We ran DFT (PBE) on defect chalcopyrite ZnGa₂Se₄ in I4̄ and found that its lattice constant a is 5.630 Å, its lattice constant c is 11.07 Å, its density is 4.929 g/cm³, its mean distance to the nearest neighbour is 2.462 Å, its shortest distance from Zn to its first shell of neighbours is 2.497 Å and its longest distance from Zn to its first shell of neighbours is 2.497 Å. In experiments on it, a = 5.496, c = 10.99 Å (thiogallate) and the density is 5.21 g/cm³ (defect chalcopyrite, structure uncertain).
We ran DFT (PBEsol) on lead zinc sulfide (PbZnS₂) in Cm and found that its volume is 24.1 Å³ per atom.
We ran DFT-LDA on ScB₅N₆ in P6̄m2 and found that its density of states within about 0.4 eV of the Fermi level is 0.119 states/eV per atom.
When potassium scandium hafnium oxide (KScHf₂O₆) in Amm2 is calculated with DFT-LDA, the computed band gap is 3.27 eV.
We ran DFT (PBE) on TiMoRu2 in P4/mmm (+3% uniaxial strain along [001], other dimensions held) and found that its mean distance to the nearest neighbour is 2.677 Å, its shortest distance from Mo to its first shell of neighbours is 2.781 Å and its longest distance from Mo to its first shell of neighbours is 3.392 Å.
We ran DFT (r2SCAN) on ordered Sn₀.₇₅Si₀.₂₅ in R3m (remark: doubtful) and found that its density of states within about 0.2 eV of the Fermi level is 0.036 states/eV per atom.
We ran DFT (PBE) on barium palladium phosphide (BaPd₂P₂) in P4/mmm and found that its volume is 21.0 Å³ per atom.
When ZrGe₂SiO₈ in Imm2 (under 4 GPa pressure) is calculated with DFT (r2SCAN), the volume is 9.7 Å³ per atom.
When L12 PtNi₃ is calculated with PET-OMat-S (machine-learned potential), the shear modulus (Hill average) is 89.00 GPa, the Young's modulus (Hill average) is 233.5 GPa, the elastic constant C11 is 284.3 GPa, the elastic constant C12 is 168.1 GPa and the elastic constant C44 is 118.5 GPa.
We ran DFT (PBEsol) on MoCrGe₂S₂ in P2/m (ε_biax = -3% in the (001) plane) and found that its volume is 16.6 Å³ per atom.
When PdNiGeSi in Pmc2₁ (ε_biax = +2% in the (001) plane) is calculated with DFT-LDA, the density of states within about 0.2 eV of the Fermi level is 0.315 states/eV per atom.
We ran PBE+D3(BJ) on ordered FeSe₀.₅Te₀.₅ in P4/nmm (uniaxially strained by +3% along [110]) and found that its lattice constant a is 3.598 Å, its lattice constant c is 11.81 Å, its density is 6.917 g/cm³, its mean distance to the nearest neighbour is 2.434 Å, its shortest distance from Fe to its first shell of neighbours is 2.391 Å and its longest distance from Fe to its first shell of neighbours is 2.586 Å.
We ran DFT (PBEsol) on the Ni-W-Nb-Mo compound NiWNb₂Mo₄ in P4/mmm and found that its density of states at the Fermi level is 1.231 states/eV per atom.
We ran PBE0@PBE on ordered W₀.₂₅Mo₀.₇₅S₂ in P6̄m2 (same cell size and shape as WMo₃Se₈) and found that its computed band gap is 1.65 eV.
We ran DFT (PBE) on MgGe₂TeO₆ in Fm3̄m and found that its lowest optical phonon at the zone centre (negative if imaginary) is -241.6 cm⁻¹.
When SiO₂ in P6₄22 (under uniaxial strain of +1.5% in the [11̄00] direction, other dimensions fixed) is calculated with BKS (force field), the energy relative to the unstrained cell is 2.299 meV/atom and the uniaxial stress, positive in tension is 3.553 GPa.
When ordered CdSe₀.₅Te₀.₅ in R3m is calculated with DFT (PBEsol), the computed smallest direct gap is 0.147 eV.
We ran DFT (PBEsol) on InAlAsSb in R3m and found that its energy of formation is -0.19 eV per atom.
We ran PET-MAD-S 1.6 (machine-learned potential) on Re₂N₃F₃ in C2 (uniaxially strained by +1.5% along [001]) and found that its energy relative to the unstrained cell is 1.018 meV/atom and its uniaxial stress, positive in tension is 1.686 GPa.
We ran rSCAN on a freestanding sheet of indium iodide (InI₃) and found that its ionization potential is 6.73 eV.
We ran DFT (PBE) on the Hf-Nb compound HfNb₃ in P6̄m2 and found that its density of states within about 0.2 eV of the Fermi level is 1.343 states/eV per atom and its mean Fermi velocity is 3.776 10⁵ m/s.
When spinel CdAl2O4 in Fd-3m (-1.6% uniaxial strain along [001]) is calculated with MACE-MPA-0 (machine-learned potential), the volume is 10.8 Å³ per atom.
When Sn₆TeS₂Se₃ in Cm is calculated with PET-OMAD-S (machine-learned potential), the energy of formation is -0.36 eV per atom.
We ran LDA (VWN) on a freestanding sheet of molybdenum zirconium tantalum sulfide (MoZrTaS₆) and found that its net moment is 0.00 μB per atom.
We ran DFT (r2SCAN) on cubic GeTe and found that its computed band gap is 0.19 eV. In the lab, GeTe (amorphous) shows an optical gap of 0.7 eV (298 K, Tauc gap).
When titanium niobium oxide (TiNb₃O₈) in Immm (under 4 GPa pressure) is calculated with DFT (r2SCAN), the lattice constant a is 5.911 Å, the lattice constant b is 6.691 Å, the lattice constant c is 6.842 Å, the density is 5.579 g/cm³, the mean distance to the nearest neighbour is 1.967 Å and the shortest distance from Nb to its first shell of neighbours is 1.985 Å.
When 2H delafossite AgAlO₂ (ε_biax = +1.5% in the (0001) plane) is calculated with HSE06@PBE, the computed smallest direct gap is 4.317 eV.
When indium yttrium aluminum nitride (In₂YAlN₄) in Fmm2 is calculated with mBJ, the computed band gap is 2.24 eV.
We ran DFT-LDA on zirconium niobium silicide (ZrNbSi₂) in Pmmm and found that its density of states within about 0.2 eV of the Fermi level is 0.563 states/eV per atom and its mean Fermi velocity is 5.138 10⁵ m/s.
When Sr2TiPbO6 in P4/mmm (at 6 GPa) is calculated with DFT (PBE), the volume is 13.4 Å³ per atom.
When wurtzite CdS in P63mc is calculated with PET-MAD-S 1.6+D3(BJ) (machine-learned potential), the volume is 25.0 Å³ per atom. Measurements on it find a volume of 25.12 Å³/atom (diffraction).
We ran rSCAN on HgZnS2 in P3m1 and found that its energy of formation is -0.59 eV per atom.